According to r²SCAN0, a neutral missing oxygen atom (site 2 of 3) in orthorhombic GeO2 [Ima2] (36-atom supercell) has a calculated max. energy gap near E_F of 5.805 eV and a calculated energy of the lowest unoccupied state relative to the highest occupied state of 5.805 eV. In experiments on undoped GeO2 (rutile, P42/mnm), the band gap is 4.68 eV (10 K, optical absorption).

At the DFT (LDA) level, a neutral selenium-on-gallium antisite in tetragonal Ga2Se3 [I41md] (40-atom simulation cell, Ga-rich chemical potentials) (remark: doubtful: it includes the strain energy of another functional's geometry) shows a ΔE_f of 3.67 eV.